First-principles data

1. Al<sub>2</sub>CdSeTe<sub>3</sub> (P1, triclinic), uniaxial strain ε = +3% along [010]: DFT-HSE06 theoretical smallest direct gap 2.402 eV
2. BeO (Pm-3n): DFT-PBEsol theoretical smallest direct gap 5.181 eV; vs observed: BeO (wurtzite, P63mc): band gap = 10.6 eV
3. CuAu-ordered copper aluminum diselenide, uniaxial strain ε = +1.6% along [110]: OFR2 theoretical smallest direct gap 1.175 eV; vs observed: unstrained CuAlSe2 (chalcopyrite, I-42d): band gap = 2.65 eV (110 K, direct)
4. SbS2 (C2/m): HSE06+D3(BJ) theoretical smallest direct gap 1.082 eV
5. InTl<sub>2</sub>KBr<sub>4</sub> (P2/m, monoclinic), ε<sub>biax</sub> = -0.8% in the (100) plane: PBE0 theoretical smallest direct gap 3.146 eV
6. GaBNP (Pmc21), -3.6% uniaxial strain along [100]: evGW0@r²SCAN theoretical smallest direct gap 1.540 eV
7. Cd<sub>4</sub>ZnS<sub>2</sub>Se<sub>3</sub> (R3m, rhombohedral): DFT-HSE06 theoretical smallest direct gap 1.543 eV
8. RbLaSe2 (P-3m1): B3LYP theoretical smallest direct gap 3.934 eV
9. Li<sub>2</sub>Na<sub>4</sub>PSb (Amm2, orthorhombic): DFT-HSE06 theoretical smallest direct gap 1.378 eV
10. CuScS<sub>2</sub> (R-3m, rhombohedral): GLLB-SC theoretical smallest direct gap 3.683 eV; vs observed: CuScS2 (P3m1): smallest direct gap = 2.3 eV (optical absorption)
11. TiAs2O6F2 (P-3), on the lattice of TiP2O6F2: HSE06+D3 theoretical smallest direct gap 5.217 eV
12. Zn<sub>2</sub>GeO<sub>4</sub> (zinc germanate) (Imma, orthorhombic), using the Zn<sub>2</sub>ZrO<sub>4</sub> cell parameters: TASK theoretical smallest direct gap 2.349 eV; vs observed: unstrained Zn2GeO4 (R-3): band gap = 4.68 eV
13. Ba2TlTaO6 (Fm-3m), on the lattice of Ra2TlTaO6: DFT-HSE06 theoretical smallest direct gap 3.937 eV
14. ZnMg<sub>3</sub>O<sub>4</sub> (Pmmm, orthorhombic): DFT (LDA) theoretical smallest direct gap 3.498 eV
15. Pb2AlNbO6 (Pmm2): SCAN+rVV10 theoretical smallest direct gap 1.977 eV
16. InBNP (R3m, rhombohedral), pressure: 5 GPa: SCAN+rVV10 theoretical smallest direct gap 0.377 eV
17. VNaCl<sub>6</sub> (R-3, rhombohedral): DFT-HSE06 theoretical smallest direct gap 2.032 eV
18. Zn<sub>2</sub>HgMgS<sub>4</sub> (R3m, rhombohedral), +2.4% biaxial (0001) strain at constant perpendicular cell length: DFT-HSE06 theoretical smallest direct gap 1.860 eV, energy relative to the unstrained cell 11.31 meV/atom, mean in-plane stress, positive in tension 3.255 GPa
19. GaAuHf (F-43m, cubic), ε<sub>biax</sub> = +3% in the (001) plane: TM theoretical smallest direct gap 0.621 eV
20. CdH<sub>4</sub>O<sub>2</sub>Br<sub>2</sub> (C2/m, monoclinic), using the MgH<sub>4</sub>O<sub>2</sub>Br<sub>2</sub> cell parameters: DFT-HSE06 theoretical smallest direct gap 4.796 eV
21. zinc-blende BeS (F-43m): GW (G0W0 from r²SCAN) theoretical smallest direct gap 7.504 eV
22. tetragonal PbTiO3 (P4mm): mBEEF (remark: doubtful: it relaxed to a cell whose proportions differ from the given one's by over 8%) theoretical smallest direct gap 3.310 eV
23. rock-salt calcium selenide (Fm-3m, cubic), uniaxial strain ε = +1.5% along [111]: DFT-HSE06 theoretical smallest direct gap 4.021 eV; vs observed: unstrained CaSe (Fm-3m): smallest direct gap = 4.9 eV
24. Cu2TeI6 (R-3): RS-DDH theoretical smallest direct gap 2.123 eV